Compound & Space group & System & Method & Remark & Result & experiment \\
\hline
ScGaTa₂O₈ & Imm2, #44 & at 7.5 GPa & DFT (PBE) & - & volume 11.3 Å^3/atom & - \\
Ruddlesden-Popper Sr₂HfO₄ & - & at 4 GPa & DFT (LDA) & - & polycrystalline shear modulus in the Voigt-Reuss-Hill approximation 86.88 GPa; Hill-averaged Young's modulus 221.6 GPa; C11 353.6 GPa; C12 58.39 GPa; C13 88.62 GPa & - \\
Pd₃Cu₃Sn₂ & Pmm2, #25 & - & MACE-MPA-0 (machine-learned potential) & - & polycrystalline shear modulus in the Voigt-Reuss-Hill approximation 34.25 GPa; Hill-averaged Young's modulus 93.67 GPa & - \\
TaN & P6₃mc, #186 & - & PBE+SOC & - & volume 13.1 Å^3/atom & TaN (P6/mmm): volume 11.31 Å³/atom (diffraction) \\
GaN & - & +0.5% biaxial strain in the (0001) plane & GFN1-xTB (tight binding) & - & elastic strain energy 0.448 meV/atom; ⟨σ∥⟩ (tension positive) 1.086 GPa & - \\
Ta2CoCu & P4/mmm & - & EAM (force field) & doubtful: it relaxed to a cell whose proportions differ from the given one's by over 8% & volume 14.1 Å^3/atom & - \\
cubic Laves phase Mg₂La & - & - & DFT (r2SCAN) & - & formation enthalpy -0.16 eV/atom & - \\
Ta3WMo3 & R3m & -2.25% biaxial strain in the (0001) plane & EAM (force field) & - & elastic strain energy 21.44 meV/atom; ⟨σ∥⟩ (tension positive) -9.286 GPa & - \\
RbVMnO₆ & Imma, #74 & +2.25% biaxial strain in the (100) plane, other dimensions held & DFT (LDA) & doubtful & elastic strain energy 12.41 meV/atom & - \\
BaNCTeCl & P2₁/m, #11 & -1.2% biaxial strain in the (100) plane & mBJ & - & calculated Eg 3.24 eV & - \\
TaCrN₂ & P3̄m1, #164 & on the lattice of TaMoN2 & DFT (PBE) & - & net spin moment 0.35 Bohr magnetons per atom & - \\
Mg₈SSe₄Te₃ & P3m1, #156 & - & DFT (LDA) & - & calculated minimum direct band gap 1.399 eV & - \\